Calculated properties

DFT (PBEsol) predicts that a neutral Y monovacancy (V_Y) in AlB2-type YB2 (P6/mmm, No. 191) (24-atom supercell, Y-rich conditions) has a ΔE_f of 5.05 eV.
rev-vdW-DF2 gives 1T-TiSe2 an atomic volume of 21.4 A^3/atom. Measurements on it find a volume of 21.60 Å³/atom (diffraction).
DFT (PBEsol) predicts that Zr on the Sc site (Zr_Sc) (site 2 of 2) in YSc4InN6 (C2/m, No. 12) (on 1 of 12 sublattice sites) has a calculated largest eigenvalue gap in the neighborhood of the Fermi level of 0.666 eV and a calculated E_gap (HOMO-LUMO) of 0.000 eV.
EAM (force field) gives TaFe (Pm-3m) a Debye temperature from elastic wave velocities of 259.3 K.
DFT (PBEsol) predicts that C16 Al2Cu has a near-Fermi-level density of states (DOS, window half-width ≈ 0.4 eV) of 0.344 states/eV per atom.
SevenNet-0 (machine-learned potential) predicts that S on the Cl site (S_Cl) in LaCl3 (P-3, No. 147) (on 1 of 18 sublattice sites) has a substitutional energy of 2.42 eV.
r2SCAN meta-GGA predicts that a 2D slab of WSTe (P6_3mc, No. 186) (2 ML) (remark: doubtful) has an E_vac − E_CBM of 3.01 eV.
PBE+D3(BJ) predicts that P on the S site (P_S) (site 1 of 4) in TaMo3S8 (P-6m2, No. 187) (on 1 of 24 sublattice sites) has a near-Fermi-level density of states (DOS, window half-width ≈ 0.4 eV) of 0.198 states/eV per atom.
r2SCAN meta-GGA gives GeCSi4 (C2221) a density of 3.321 g/cm3, a mean NN distance of 2.082 angstrom, a lattice parameter along the a axis of 5.148 angstrom, a lattice parameter b of 15.05 angstrom, a unit cell dimension c of 5.085 angstrom and a C–neighbour distance averaged over the 4 closest atoms of 1.955 angstrom.
PBE+D3(BJ) predicts that YCl3 (C2/m, No. 12) has a direction-averaged optical dielectric constant of 2.934.
PBE+U predicts that a (100) slab of ordered ZnSe0.5S0.5 (Pmn2_1, No. 31) (3.9 Å slab) (remark: doubtful: it includes the strain energy of another functional's geometry) has a specific surface energy of 0.26 J/m^2.
DFT-LDA predicts that In substituting for Al (site 1 of 2) in Al4Hf2C5 (R-3m) (25% In) has a near-Fermi-level density of states (DOS, window half-width ≈ 0.4 eV) of 0.133 states/eV per atom.
PET-OMat-S (machine-learned potential) predicts that a neutral Te monovacancy (V_Te) (site 3 of 4) in ordered W0.25Mo0.75Te2 (Pmm2, No. 25) (24-atom supercell, referenced to the pure elements) (remark: doubtful: it includes the strain energy of another functional's geometry) has a ΔE_f of 2.94 eV.
DFT (PBEsol) predicts that Hf on the Sc site (Hf_Sc) (site 1 of 2) in YSc2InN4 (P4mm, No. 99) (on 1 of 8 sublattice sites) has a lattice parameter along the a axis of 3.271 angstrom, a unit cell dimension c of 9.272 angstrom, a doped-site bond distance d_avg, averaged over the 6 nearest neighbours of 2.245 angstrom and a volume change per atom of -0.057 %.
DFT-LDA predicts that a slab cut parallel to the (10-10) plane of SnCu (~11 Å thick) has a work function Φ of 4.61 eV.
DFT-LDA gives a neutral vacancy (V_Si) (site 3 of 3) in open-framework Si (Si24) (60-atom supercell, referenced to the pure elements) (remark: doubtful: it includes the strain energy of another functional's geometry) a ΔE_f of 3.39 eV.
DFT-LDA predicts that a (001) slab of tetragonal LaC2 (16.3 Å slab) has a work function Φ of 4.37 eV.
SevenNet-0 (machine-learned potential) gives TiAlO3 (R3c, No. 161) an E_f of -2.87 eV atom⁻¹.
DFT (PBEsol) gives Br substituting for Se in GeSb2Se2Te2 (R-3m) (1 in 8) a substitutional energy of -0.35 eV.
MACE-MPA-0+D3(BJ) (machine-learned potential) predicts that a neutral Ga monovacancy (V_Ga) (next to 2 As and 2 P) in ordered Ga0.6Al0.4P0.8As0.2 (Imm2, No. 44) (30-atom supercell, referenced to the pure elements) has a ΔE_f of 2.78 eV.
HSE06 hybrid DFT gives a 2D slab of SbVSe4 a maximum local spin moment of 1.696 Bohr magnetons.
DFT (PBEsol) gives the (11-20) surface of CaCdGeP2 (P63mc) (7.9 Å film) a specific surface energy of 0.71 J/m^2.
DFT (PBE) predicts that Pb on the In site (Pb_In) (site 2 of 3) in In3Ga4P7 (P1, No. 1) (on 1 of 6 sublattice sites) (remark: doubtful: it includes the strain energy of another functional's geometry) has a substitutional energy of 1.53 eV.
DFT (PBE) gives a neutral Si monovacancy (V_Si) in zinc-blende Si0.5Ge0.5 (32-atom simulation cell) (remark: doubtful: the moment doesn't fit the electron count, so bands are partly filled on this k-mesh) a total magnetization of the cell of 0.665 Bohr magnetons and a maximum local spin moment of 0.046 Bohr magnetons.
AM05 gives ordered Cd0.5Zn0.5Sn0.5Ge0.5O3 (R3, No. 146) an orientationally averaged effective hole mass (harmonic average) of 3.237 mₑ.
DFT (PBEsol) predicts that RuB2 (Pmmn, No. 59) has a near-Fermi-level density of states (DOS, window half-width ≈ 0.2 eV) of 0.217 states/eV per atom.
PW91 gives a (100) slab of LaAu2Si2 (I4/mmm, No. 139) (6.6 Å slab) a calculated E_gap of 0.00 eV.
r²SCAN+rVV10 gives a neutral native S interstitial (S_i) in ordered SnS1.5Se0.5 (P3m1, No. 156) (36-atom supercell, referenced to the pure elements) (remark: doubtful: it includes the strain energy of another functional's geometry) a ΔE_f of 1.29 eV.
r²SCAN+D3(BJ) gives Bi3SbTe6 (Pm, No. 6) a lattice parameter along the a axis of 7.565 angstrom, a lattice parameter b of 4.363 angstrom, a unit cell dimension c of 10.74 angstrom, a density of 7.293 g/cm3, a mean NN distance of 3.059 angstrom and a β (conventional cell) of 103.5 deg.
DFT-LDA gives a (11-20) slab of ordered In0.5Ga0.5P0.5As0.5 (R3m, No. 160) (8.3 Å slab) a calculated minimum direct band gap of 1.165 eV.
DFT (PBEsol) gives InGaAlN3 (P2_1, No. 4) an atomic volume of 12.2 A^3/atom.
DFT (PBE) predicts that a (111) slab of Rh (Fm-3m, No. 225) (6.6 Å slab) has a specific surface energy of 2.03 J/m^2.